Comparing methods with experiment: lattice constant a

### Mo2FeB2 (P4/mbm)
| source | value | notes |
|---|---|---|
| PBEsol | 5.705 Å | calculated |
| r²SCAN | 5.768 Å | calculated |
| expt. | 5.782 Å | powder |
| expt. | 5.79 Å | powder XRD |
| expt. | 5.807 Å | powder |

### spinel CuRh2Se4
| source | value | notes |
|---|---|---|
| r²SCAN | 10.31 Å | calculated |
| PBEsol | 10.22 Å | calculated |
| expt. | 10.263 Å | spinel |
| expt. | 10.27 Å | cubic spinel, ceramic, X-ray diffraction |
| expt. | 10.264 Å | cubic spinel, 300 K, powder XRD |

### MnSe (P63/mmc)
| source | value | notes |
|---|---|---|
| PBEsol | 3.677 Å | calculated |
| expt. | 3.87 Å | NiAs type, powder, 4.2 K, neutron diffraction |

### Ga2Cu (P4/mmm)
| source | value | notes |
|---|---|---|
| PBE | 4.2 Å | calculated |
| expt. | 2.83 Å | diffraction |

### C6H12N3OP (R3m)
| source | value | notes |
|---|---|---|
| HSE06+D3 | 9.262 Å | calculated |
| expt. | 9.28 Å | diffraction |

### CsVCl3 (P63/mmc)
| source | value | notes |
|---|---|---|
| PBEsol | 7.172 Å | calculated |
| expt. | 7.187 Å | diffraction |
| expt. | 7.23 Å | hexagonal, CsNiCl3 type |

### RbTi2(PO4)3 (R-3c)
| source | value | notes |
|---|---|---|
| PBEsol | 8.363 Å | calculated |
| PBE | 8.44 Å | calculated |
| optB86b-vdW | 8.344 Å | calculated |
| optB88-vdW | 8.36 Å | calculated |
| HSE06 | 8.34 Å | calculated |
| expt. | 8.35 Å | rhombohedral |
| expt. | 8.29 Å | 295 K, diffraction |

### BiI3 (P-3)
| source | value | notes |
|---|---|---|
| PBE+D3(BJ) | 7.502 Å | calculated |
| expt. | 7.498 Å | diffraction |